NiAs-type magnesium telluride, uniaxial [1-100] strain of +0.5%
functional: MACE-MPA-0+D3(BJ) (machine-learned potential)
average volume per atom: 25.4 Å3/atom
measured: unstrained MgTe (P63mc): volume = 32.42 Å³/atom (diffraction)

FeCoAl4O8 (space group F-43m)
functional: revTPSS
remark: not the ground state
mean density of states in a window of roughly ±0.4 eV centred on EF: 0.252 states/eV per atom
spin polarisation of the electronic states near the Fermi level: -100 %
largest local magnetic moment (spin contribution): 3.496 μB

Pb4SSe2Te (space group P4/mmm)
functional: r²SCAN
θD from elastic constants: 199.4 K

Nb3CrAl2Ge2 (space group P3m1)
functional: r²SCAN
remark: not the ground state
net magnetic moment μ: 0.47 μ_B/atom

La2PbI2 (space group R-3m)
functional: PBEsol+D3(BJ)
remark: doubtful: it includes the strain energy of another functional's geometry
enthalpy of formation: -1.36 eV/atom

Rb4ZnCdGeSn (space group Cm), keeping the Rb4ZnCdPbSn lattice
functional: GGA-PBEsol
remark: doubtful: the gap is so narrow that the bands may be inverted
CBM effective mass: 0.27 m₀

CaPdNiGa2 (space group I-4m2), under 2.5 GPa pressure
functional: MACE-MPA-0 (machine-learned potential)
remark: doubtful: it relaxed to a cell whose proportions differ from the given one's by over 8%
average volume per atom: 17.8 Å3/atom

BaAu2Al2 (space group C2/m), under 0.5 GPa pressure
functional: GGA-PBEsol
mean density of states in a window of roughly ±0.2 eV centred on EF: 0.648 states/eV per atom
relative enthalpy ΔH vs. the P4/nmm polymorph: 69.24 meV/atom